{"compound": "tetragonal MgCd₂S₂Se", "space_group": "I4̄m2", "system": "+2.4% biaxial strain parallel to (001), zero out-of-plane strain", "method": "r²SCAN", "mean distance to the closest neighbouring atom [Å]": 2.564, "minimum distance from Mg to its nearest neighbors [Å]": 2.505, "largest Mg–ligand distance in the first coordination shell [Å]": 2.505}
{"compound": "monoclinic ordered Ge₀.₅Si₀.₅O₂", "space_group": "P2/c", "method": "r²SCAN", "Hill shear modulus [GPa]": 185.8, "Hill-averaged Young's modulus [GPa]": 460.3, "Poisson's ratio from the Hill-averaged bulk and shear moduli": 0.239, "aggregate compressional wave velocity VP [km/s]": 9.982, "polycrystalline shear wave velocity [km/s]": 5.848}
{"compound": "orthorhombic V₃Ag", "space_group": "Cmmm", "method": "SevenNet-l3i5 (machine-learned potential)", "remark": "without LO-TO splitting", "maximum zone-center phonon frequency (no LO-TO splitting) [1/cm]": 315}
{"compound": "LaRh2Si2C", "space_group": "I4/mmm", "method": "PBEsol", "cell volume per atom [Å³ per atom]": 16.0}
{"compound": "tetragonal Hf₃MoRu₂", "space_group": "P4/mmm", "method": "TM", "cell volume per atom [Å³ per atom]": 17.1}
{"compound": "NiAs-type NbS", "space_group": "P63/mmc", "system": "+3% biaxial strain in the (10-10) plane", "method": "r²SCAN", "cell volume per atom [Å³ per atom]": 16.1, "experiment": "unstrained NbS (P63/mmc): volume 15.42 Å³/atom (diffraction)"}
{"compound": "defect chalcopyrite ZnAl₂Se₄", "method": "PBEsol", "second-order elastic constant C44 [GPa]": 36.29, "Poisson's ratio from the Hill-averaged bulk and shear moduli": 0.250, "aggregate compressional wave velocity VP [km/s]": 4.190, "polycrystalline shear wave velocity [km/s]": 2.421, "Debye temperature from elastic constants [K]": 279.0}
{"compound": "orthorhombic LaLuO₃", "system": "uniaxial strain ∥ [100]: +2%, transverse dimensions constant", "method": "r²SCAN", "remark": "without LO-TO splitting", "maximum zone-center phonon frequency (no LO-TO splitting) [1/cm]": 612}
{"compound": "K2NaP", "space_group": "F-43m", "method": "WC", "cell volume per atom [Å³ per atom]": 26.6}
{"compound": "half-Heusler ZrPdGe", "method": "LDA", "frequency of the lowest Γ-point optical mode (negative values denote imaginary frequencies) [1/cm]": 192.5}
{"compound": "hexagonal MnAu₅", "space_group": "P6̄2m", "system": "+6.75% [0001]/[11̄00] shear strain", "method": "HSE06", "average DOS within approximately ±0.2 eV of the Fermi level [states/eV per atom]": 0.261, "DOS spin polarization near EF [%]": -12.08, "largest atomic spin magnetic moment [Bohr magnetons]": 4.609, "elastic strain energy [meV/atom]": 5.124, "shear stress [GPa]": 1.542}
{"compound": "tetragonal Mo₂Ag₂Cu", "space_group": "I4mm", "method": "HSE06", "E_f [eV per atom]": 0.51}
{"compound": "tetragonal BeOsSn", "space_group": "I4mm", "method": "r²SCAN", "E_f [eV per atom]": 0.04}
{"compound": "cubic NaLiAgSb", "space_group": "F4̄3m", "method": "PET-MAD-S 1.6 (machine-learned potential)", "Hill shear modulus [GPa]": 22.88, "Hill-averaged Young's modulus [GPa]": 57.60, "second-order elastic constant C11 [GPa]": 55.29, "second-order elastic constant C12 [GPa]": 32.01, "second-order elastic constant C44 [GPa]": 35.88, "Poisson's ratio from the Hill-averaged bulk and shear moduli": 0.259}
{"compound": "rhombohedral ordered Zr₀.₂₅Ti₀.₇₅Te₂", "space_group": "R3̄m", "system": "uniaxial strain ∥ [11̄00]: -0.5%", "method": "r2SCAN+D3(BJ)", "elastic strain energy [meV/atom]": 0.122, "stress along the uniaxial loading direction (positive for tension) [GPa]": -0.297}
{"compound": "monoclinic HfO₂", "space_group": "P2₁/c", "system": "uniaxial strain ∥ [001]: +1%", "method": "evGW0@PBEsol", "theoretical band gap [eV]": 6.01, "experiment": "unstrained HfO2 (monoclinic, P21/c): band gap 6.0 eV (approximate)"}
{"compound": "orthorhombic ordered Ga₀.₈In₀.₂Sb", "space_group": "Imm2", "method": "LAK", "orientationally averaged effective hole mass (harmonic average) [m0]": 0.077}
{"compound": "trigonal Ta₂W₂CN₃", "space_group": "P3m1", "method": "HSE06", "average DOS within approximately ±0.2 eV of the Fermi level [states/eV per atom]": 0.212}
{"compound": "orthorhombic ordered Sn₀.₂₅Si₀.₇₅", "space_group": "Pmmn", "system": "under biaxial strain of -2.25% in the (010) plane", "method": "OFR2", "elastic strain energy [meV/atom]": 13.42, "direction-averaged in-plane stress σip (positive for tension) [GPa]": -3.932}
{"compound": "WMoPt2", "space_group": "Pmmm", "system": "on the lattice of WMoRh2", "method": "r²SCAN", "average DOS within approximately ±0.2 eV of the Fermi level [states/eV per atom]": 0.879, "Drude plasma energy ħω_p averaged over directions [eV]": 6.049, "bulk resistivity × MFP, directional mean [10⁻¹⁶ Ω m²]": 7.436}
{"compound": "tetragonal Mg₄RhAg", "space_group": "P4/mmm", "system": "at 3 gigapascals", "method": "HSE06", "cell volume per atom [Å³ per atom]": 17.3}
{"compound": "BaMgSiSn2", "space_group": "I-4m2", "method": "r²SCAN", "E_f [eV per atom]": -0.30}
{"compound": "orthorhombic MgRhCuGa", "space_group": "Pmmm", "method": "PBEsol", "E_f [eV per atom]": -0.38}
{"compound": "tetragonal ordered MgSe₀.₄Te₀.₆", "space_group": "I4̄m2", "system": "uniaxial strain ∥ [001]: +0.8%", "method": "LDA", "cell volume per atom [Å³ per atom]": 30.1}